* AgIn2 (space group P-3m1): GGA-PBE E_form 0.01 eV per atom
* Na2MnV3O8 (space group R3c): PBE+U E_form -2.32 eV per atom
* CrHfC2 (space group R-3m): LDA (remark: doubtful: it includes the strain energy of another functional's geometry) E_form -0.34 eV per atom
* WNb2SnS8 (space group C2/m): PET-OMAD-S (machine-learned potential) E_form -0.76 eV per atom
* TiNb2MoN4 (space group P2/m): PW91 (remark: doubtful: it includes the strain energy of another functional's geometry) E_form -1.03 eV per atom
* tin disulfide (space group Fd-3m): r²SCAN (remark: doubtful: it includes the strain energy of another functional's geometry) E_form -0.49 eV per atom [experiment: SnS2 (P-3m1): formation enthalpy = -167.4 kJ/mol (298 K)]
* Li2FeCoP2 (space group P-4m2): GGA-PBE E_form -0.71 eV per atom
* Sr2Ti2As2OF2 (space group I4/mmm): LAK (remark: doubtful: it includes the strain energy of another functional's geometry) E_form -2.60 eV per atom
* ZnCd5Te6 (space group P31m): GGA-PBEsol E_form -0.38 eV per atom
* HfFe3 (space group R-3m): r²SCAN E_form 0.09 eV per atom
* ZrTi3NbN5 (space group I4mm): RPBE (remark: doubtful: it includes the strain energy of another functional's geometry) E_form -1.58 eV per atom
* RuIn3 (space group P42/mnm): PET-OMat-S (machine-learned potential) E_form -0.15 eV per atom
* Re2SSeTe2 (space group P3m1): LDA (remark: doubtful: it includes the strain energy of another functional's geometry) E_form -0.03 eV per atom
* ordered Hf0.8Zr0.2N (space group R-3m): LDA (remark: doubtful: it includes the strain energy of another functional's geometry) E_form -2.21 eV per atom
* NbMoS2Se2 (space group Cm): rev-vdW-DF2 E_form -0.94 eV per atom
* BeHg2SiC2 (space group P-6m2): LDA (remark: doubtful: it includes the strain energy of another functional's geometry) E_form 0.69 eV per atom
* W5MoN6 (space group P-6m2): GGA-PBEsol (remark: doubtful: it includes the strain energy of another functional's geometry) E_form -0.32 eV per atom
* B20 AlPt (space group P213): PET-MAD-S 1.6 (machine-learned potential) E_form -1.11 eV per atom [experiment: formation enthalpy = -199.9 kJ/mol, or -1.036 eV/atom (quoted from the de Boer and Pretorius compilations)]
* Eu5Nb4O15 (space group P-3m1): PBE+U E_form -3.25 eV per atom
* Er3Ni2GeP (space group Pbcm): GGA-PBE E_form -0.88 eV per atom
* LiSr4Mg (space group I422): optB88-vdW (remark: doubtful: it includes the strain energy of another functional's geometry) E_form -0.04 eV per atom
* bismuth manganite (space group R3): GGA-PBE (remark: not the ground state) E_form -1.39 eV per atom
* AuCu3Sn4 (space group P2/m): SevenNet-l3i5 (machine-learned potential) E_form -0.05 eV per atom
* Au2Ag3Pd3 (space group P4mm): GGA-PBEsol E_form -0.08 eV per atom